Calculated properties

O$_{6}$Pb$_{2}$TiZr (Cm, monoclinic) ((010) plane strained biaxially by -1.5%) was studied in HSE, where its a-axis lattice constant equals 5.884 angstrom, its b equals 5.853 angstrom, its lattice constant c equals 7.836 angstrom, its ρ equals 7.993 g/cc, its average nearest-neighbor distance ⟨d$_{NN}$⟩ equals 1.999 angstrom and its minimum first-shell coordination distance d$_{min}$ of Ti equals 1.815 angstrom.
B$_{5}$P$_{3}$Sb$_{2}$ (R3m, rhombohedral) was studied in r²SCAN, where its a-axis lattice constant equals 3.422 angstrom, its lattice constant c equals 41.97 angstrom, its ρ equals 4.571 g/cc, its average nearest-neighbor distance ⟨d$_{NN}$⟩ equals 2.025 angstrom, its minimum first-shell coordination distance d$_{min}$ of Sb equals 2.155 angstrom and its maximum first-shell Sb–neighbour separation r$_{max}$ equals 2.294 angstrom.
Within r²SCAN, Ag$_{2}$AuMg$_{3}$Pd$_{6}$ (C2/m, monoclinic) ((001) plane strained biaxially by -0.8%) is found to have an a-axis lattice constant of 9.364 angstrom, a b of 5.797 angstrom, a lattice constant c of 6.961 angstrom, a ρ of 9.934 g/cc, an average nearest-neighbor distance ⟨d$_{NN}$⟩ of 2.751 angstrom and a minimum first-shell coordination distance d$_{min}$ of Ag of 2.751 angstrom.
Within r²SCAN, InAl3N4 (Pm) (+2% biaxial strain in the (010) plane) is found to have an a-axis lattice constant of 5.292 angstrom, a b of 3.158 angstrom, a lattice constant c of 5.702 angstrom, a ρ of 4.386 g/cc, an average nearest-neighbor distance ⟨d$_{NN}$⟩ of 1.929 angstrom and a minimum first-shell coordination distance d$_{min}$ of N of 1.855 angstrom.
MoP$_{3}$TaW (R3, rhombohedral) was studied in r²SCAN, where its a-axis lattice constant equals 5.653 angstrom, its lattice constant c equals 9.670 angstrom, its ρ equals 10.30 g/cc and its average nearest-neighbor distance ⟨d$_{NN}$⟩ equals 2.472 angstrom.
TeS2 (R-3m) was studied in HSE06+D3, where its a-axis lattice constant equals 3.770 angstrom, its lattice constant c equals 18.46 angstrom, its ρ equals 4.202 g/cc, its average nearest-neighbor distance ⟨d$_{NN}$⟩ equals 2.653 angstrom, its minimum first-shell coordination distance d$_{min}$ of S equals 2.653 angstrom and its maximum first-shell S–neighbour separation r$_{max}$ equals 2.653 angstrom.
Within r²SCAN, InRhZn$_{2}$ (I$\bar{4}$m2, tetragonal) is found to have an a-axis lattice constant of 3.859 angstrom, a lattice constant c of 8.227 angstrom, a ρ of 9.445 g/cc and an average nearest-neighbor distance ⟨d$_{NN}$⟩ of 2.729 angstrom.
CrTa$_{7}$ (Cmmm, orthorhombic) was studied in r²SCAN, where its a-axis lattice constant equals 6.529 angstrom, its b equals 13.05 angstrom, its lattice constant c equals 3.240 angstrom, its ρ equals 15.86 g/cc and its average nearest-neighbor distance ⟨d$_{NN}$⟩ equals 2.771 angstrom.
Within r²SCAN, AgAu$_{2}$BaZn$_{2}$ (C2/m, monoclinic) is found to have an a-axis lattice constant of 7.844 angstrom, a b of 4.527 angstrom, a lattice constant c of 7.460 angstrom, a ρ of 9.652 g/cc, an average nearest-neighbor distance ⟨d$_{NN}$⟩ of 2.806 angstrom and an average distance from Ba to its 14 nearest neighbors of 3.570 angstrom.
Within r²SCAN, CrB-type BTa is found to have an a-axis lattice constant of 3.277 angstrom, a b of 8.687 angstrom, a lattice constant c of 3.155 angstrom, a ρ of 14.18 g/cc, an average nearest-neighbor distance ⟨d$_{NN}$⟩ of 2.141 angstrom and a minimum first-shell coordination distance d$_{min}$ of B of 1.890 angstrom. When BTa (Cmcm) is measured, a = 3.28, b = 8.67, c = 3.15 Å (polycrystal, X-ray diffraction, on the paper's own axes) and the density is 14.28 g/cm³.
Sr2GeO4 (Ama2) (-1% biaxial strain in the (010) plane) was studied in r²SCAN, where its a-axis lattice constant equals 7.836 angstrom, its b equals 9.470 angstrom, its lattice constant c equals 5.822 angstrom, its ρ equals 4.794 g/cc, its average nearest-neighbor distance ⟨d$_{NN}$⟩ equals 1.939 angstrom and its minimum first-shell coordination distance d$_{min}$ of O equals 1.755 angstrom.
Si (P2$_{1}$/m, monoclinic) (at 8 GPa) was studied in r²SCAN, where its a-axis lattice constant equals 6.001 angstrom, its b equals 3.749 angstrom, its lattice constant c equals 8.840 angstrom, its ρ equals 2.435 g/cc, its average nearest-neighbor distance ⟨d$_{NN}$⟩ equals 2.282 angstrom and its minimum first-shell coordination distance d$_{min}$ of Si equals 2.239 angstrom. Experimentally, Si (diamond, Fd-3m) at ambient pressure has a density of 2.32 g/cm³ (99.95% purity).